DFT results

compound; symmetry; case; functional; result; measured
Zr₂Hf₃O₁₀; R3̄m; +3% biaxial strain in the (10-10) plane; DFT-PBEsol; "unit-cell parameter a 3.509 angstrom; c 44.95 angstrom; D_calc 8.866 g/cm3; average nearest-neighbour interatomic distance 2.141 angstrom; shortest O–neighbor distance in the first coordination shell 2.135 angstrom; distance from oxygen to the furthest atom in its first coordination sphere 2.258 angstrom"; -
Ti4VN5; R-3m; -; GFN1-xTB (tight binding); lowest zone-centre optic mode frequency (negative when imaginary) 94.18 cm^-1; -
wurtzite CdTe; P63mc; -; Stillinger-Weber (force field); atomic volume 34 Å3/atom; CdTe (F-43m): volume = 34.01 Å³/atom (diffraction)
MgCdZnS3; P3m1; -; MACE-MPA-0+D3(BJ) (machine-learned potential); lowest zone-centre optic mode frequency (negative when imaginary) 39.43 cm^-1; -